{"formula": "Ac2NiCoO6", "sg": "P-3m1", "xc": "r2SCAN+U", "volume [Å³/atom]": 12}
{"formula": "LaCo3", "sg": "R-3m", "xc": "r2SCAN meta-GGA", "volume [Å³/atom]": 18}
{"formula": "thortveitite-type Mg2As2O7", "measured": "volume = 11.77 Å³/atom (diffraction)", "xc": "DFT (PBE)", "volume [Å³/atom]": 12}
{"formula": "Ga2CrAsTe3", "sg": "P3m1", "xc": "r2SCAN+rVV10", "volume [Å³/atom]": 27}
{"formula": "LiMgN", "sg": "P42/mmc", "xc": "r2SCAN meta-GGA", "volume [Å³/atom]": 10}
{"formula": "Sr2SiS4", "sg": "P21/m", "xc": "r2SCAN meta-GGA", "volume [Å³/atom]": 25}
{"formula": "NiTiF6", "sg": "R-3", "xc": "r2SCAN+U", "volume [Å³/atom]": 13}
{"formula": "CsNb4Cl11", "sg": "Pmma", "measured": "volume = 23.32 Å³/atom (diffraction)", "xc": "r2SCAN+rVV10", "volume [Å³/atom]": 23}
{"formula": "Sr3Al2N4", "sg": "Pnna", "xc": "HSE06 hybrid DFT", "volume [Å³/atom]": 16}
{"formula": "LiNiSn", "sg": "P6_3/mmc", "xc": "r2SCAN meta-GGA", "volume [Å³/atom]": 15}
{"formula": "Zr5Pt3Cu", "sg": "P6_3/mcm", "xc": "r2SCAN meta-GGA", "volume [Å³/atom]": 19}
{"formula": "ScCo", "sg": "Pm-3m", "measured": "volume = 15.55 Å³/atom (diffraction)", "xc": "r2SCAN meta-GGA", "volume [Å³/atom]": 15}
{"formula": "CdCr8Ge3S16", "sg": "P-4m2", "xc": "r2SCAN meta-GGA", "volume [Å³/atom]": 20}
{"formula": "KZnHfF7", "sg": "Cmcm", "xc": "DFT (PBE)", "volume [Å³/atom]": 15}
{"formula": "SnH4", "sg": "I4_1/a", "xc": "rev-vdW-DF2", "volume [Å³/atom]": 17}
{"formula": "LiInSi2Se6", "sg": "I-42d", "xc": "r2SCAN+rVV10", "volume [Å³/atom]": 25}
{"formula": "Ca6GaBi2", "sg": "P-62m", "xc": "r2SCAN+rVV10", "volume [Å³/atom]": 32}
{"formula": "ZrPdAuZn", "sg": "P4/nmm", "xc": "DFT (PBE)", "volume [Å³/atom]": 17}
{"formula": "TaVCN", "sg": "R3m", "xc": "r2SCAN meta-GGA", "volume [Å³/atom]": 10}
{"formula": "KAgCu2Cl4", "sg": "I222", "xc": "r2SCAN+rVV10", "volume [Å³/atom]": 23}
{"formula": "Zr4CdGa2", "sg": "Cmmm", "xc": "r2SCAN meta-GGA", "volume [Å³/atom]": 20}
{"formula": "Cs4FeTe2I2", "sg": "Immm", "xc": "r2SCAN+rVV10", "volume [Å³/atom]": 45}
{"formula": "Be4BN", "sg": "I4_1/amd", "xc": "r2SCAN meta-GGA", "volume [Å³/atom]": 7}
{"formula": "Na2CoCrO4", "sg": "Imma", "xc": "r2SCAN meta-GGA", "volume [Å³/atom]": 10}